1. CoRuTa$_2$ [P4/mmm], (110) face, film thickness 6.4 Å: PBEsol (remark: not the ground state) avg. NN distance r$_{NN}$ 2.594 Å, film thickness (nucleus to nucleus) 4.332 Å, separation of the closest pair of atoms 2.450 Å
2. MoSeTe [P$\bar{6}$m2], neutral interstitial Mo (Mo$_{i}$), 24 atoms per supercell, pure elements as reference: rev-vdW-DF2 E$_f$ 2.98 eV
3. GaAl2P2As [Imm2], (100) surface, 11.7 Å film: PBEsol valence band maximum below the vacuum level 5.45 eV
4. ferroelectric LiTaO3 [R3c], (11-20) surface, 7.7 Å film: PBEsol EA 3.88 eV
5. orthorhombic palladium disulfide [Pbca], (010) face, film thickness 8.4 Å: r²SCAN+rVV10 EA 4.99 eV
6. CdHgZnTe3 [P3m1], Ga substituting for Hg, under -2.4% of biaxial strain in the (0001) plane (on the ordered crystal's own axes), 1 in 4: PET-MAD-S 1.6 (machine-learned potential) energy of substitution -0.48 eV
7. InSc$_2$N$_3$ [C2/m], (100) face, film thickness 14.4 Å: PBE valence band maximum below the vacuum level 4.11 eV
8. cubic gallium mononitride, (110) face, film thickness 9.5 Å: PBEsol+D3(BJ) (remark: doubtful: it includes the strain energy of another functional's geometry) γ$_{surf}$ 2.48 J/m2
9. Ge$_3$Si$_3$N$_8$ [P$\bar{6}$], neutral N-site vacancy (V$_{N}$) (next to 2 Ge and 1 Si), calculated in a cell of 28 atoms: PBE average outward movement of the atoms coordinating the defect site 0.133 Å, largest displacement magnitude among host-lattice atoms 0.812 Å
10. CdNa [Pmmn], (010) face, film thickness 5.2 Å: LDA γ$_{surf}$ 0.51 J/m2
11. GeSiO4 [P2/c], (001) surface, 7.0 Å film: PBE avg. NN distance r$_{NN}$ 1.724 Å, film thickness (nucleus to nucleus) 6.619 Å, separation of the closest pair of atoms 1.652 Å
12. MoW, thin film exposing the (010) face, approx. thickness: 9 Å, orientation: {110} (parent cubic basis), substitution: Ru for outermost Mo: PBE calculated band gap 0.00 eV
13. mercury(II) sulfate [Pmn2$_1$], (100) face, film thickness 13.1 Å: r2SCAN EA 5.90 eV
14. magnesium germanium diphosphide [Pna2$_1$], (010) face, film thickness 4.1 Å: PBE+D3(BJ) (remark: doubtful: it includes the strain energy of another functional's geometry) γ$_{surf}$ 0.81 J/m2
15. In3Ga2P3As2 [R3m], (11-20) surface, 8.2 Å film: PBEsol avg. NN distance r$_{NN}$ 2.441 Å, film thickness (nucleus to nucleus) 7.189 Å, separation of the closest pair of atoms 2.318 Å
16. In$_2$PAs [R3m], (11$\bar{2}$0) face, film thickness 10.7 Å: r2SCAN EA 4.14 eV
17. willemite-II trisilicon tetranitride, neutral Si-site vacancy (V$_{Si}$), calculated in a cell of 28 atoms: PBEsol total magnetization of the cell 4 μB, maximum atom-resolved spin moment 0.412 μB
18. Ga$_5$InP$_5$Sb [P3m1], neutral interstitial Sb (Sb$_{i}$), 36 atoms per supercell, pure elements as reference: LDA (remark: doubtful) E$_f$ 3.09 eV
19. Ga2SeS [P63mc], sheet, 4 layers: LDA+SOC (remark: doubtful) valence band maximum below the vacuum level 5.17 eV
20. M'-yttrium orthotantalate [P2/c]: HSE06@PBE calculated band gap 5.94 eV; vs expt.: optical gap 5.1 eV (at an unstated temperature, from absorption and luminescence, on a powder)
21. hcp elemental gadolinium [P6$_3$/mmc], (0001) face, film thickness 5.8 Å: revPBE E$_{vac}$ − E$_F$ 3.15 eV; vs expt.: work function 3.3 eV ((0001) face)
22. antifluorite Mg2Ge [Fm-3m], Zn substituting for Mg, 1 in 16: PBE+D3(BJ) (remark: doubtful) energy of substitution 0.68 eV
23. CuAuO [Cmme], neutral O-site vacancy (V$_{O}$), 24 atoms per supercell, pure elements as reference: PBE (remark: doubtful) E$_f$ 0.95 eV
24. ZnCd$_2$MgS$_2$O$_2$ [Amm2]: r²SCAN+rVV10 hole effective mass m$_h$* harmonically averaged over directions 0.515 m0, Voigt–Reuss–Hill shear modulus 15.66 GPa, polycrystalline Young's modulus (Hill) 44.08 GPa, highest zone-center phonon frequency of the computed cell 557.4 cm^-1, ν$_{VRH}$ 0.408, longitudinal wave velocity of the polycrystalline aggregate 4.698 km/s
25. δ-tungsten mononitride [P$\bar{6}$m2]: PBE DOS within ~0.2 eV of E$_F$ 0.517 states/eV per atom, mean carrier speed at the Fermi energy 6.999 10⁵ m/s
26. Ni$_2$CoSi$_6$ [I4/mmm], (100) face, film thickness 5.7 Å: SevenNet-l3i5 (machine-learned potential) γ$_{surf}$ 1.35 J/m2
27. AlIn$_2$As$_3$ [Cm]: PBEsol mean atomic volume 26.2 Å³/atom
28. ScNbGa2, (110) film, about 8 Å thick, with Ta for the outermost Nb: PBEsol calculated band gap 0.00 eV
29. FeNiI4 [P21/m], sheet, 1 layer: r2SCAN EA 4.98 eV
30. TiHf$_3$O$_8$ [C222], neutral Hf-site vacancy (V$_{Hf}$) (site 2 of 2), calculated in a cell of 36 atoms: optB86b-vdW (remark: doubtful: the moment doesn't fit the electron count, so bands are partly filled on this k-mesh) calculated largest E$_g$ near the Fermi energy 2.526 eV, calculated highest occupied to lowest unoccupied eigenvalue gap 0.000 eV
31. AlBN2 [R3m]: MACE-MPA-0 (machine-learned potential) heat of formation -0.98 eV per atom
32. rhombohedral LaGaO3 [R-3c]: PBEsol heat of formation -2.81 eV per atom